Experimentally, Al0.8In0.2N (alloy, P63mc) has a band gap of 4.24 eV (film, along c, 300 K, spectroscopic ellipsometry). When Al4InN5 (I-4) is calculated with LDA, the calculated minimum vertical band gap is 2.957 eV.